DFT results

| Formula | Space group | Case | Functional | Volume per atom [Å³ per atom] | expt. |
|---|---|---|---|---|---|
| orthorhombic Hf4CO | Pmmm, orthorhombic | - | DFT-PBEsol | 15.5 | - |
| scheelite-type BaMoO4 | - | - | DFT-HSE06 | 16.8 | volume 16.67 Å³/atom (298 K, diffraction) |
| rhombohedral iron indium tin oxide (FeIn2SnO6) | R3, rhombohedral | - | DFT-PBEsol | 12.1 | - |
| rhombohedral calcium copper aluminum germanide (CaCuAl4Ge2) | R-3m, rhombohedral | - | PET-OMat-S (machine-learned potential) | 19.6 | - |
| tetragonal hafnium iridium antimonide (HfIrSb) | P4_2/mmc, tetragonal | - | DFT-r2SCAN | 21.4 | - |
| TiNi3 | I4/mmm | - | DFT-PBEsol | 11.3 | TiNi3 (P63/mmc): volume 11.67 Å³/atom (diffraction) |
| monoclinic CdAlGaS2Te2 | C2, monoclinic | - | PET-OMat-S (machine-learned potential) | 28.5 | - |
| rhombohedral K2MnGeF6 | R-3, rhombohedral | -2% biaxial strain in the (0001) plane | DFT-HSE06 | 15.6 | - |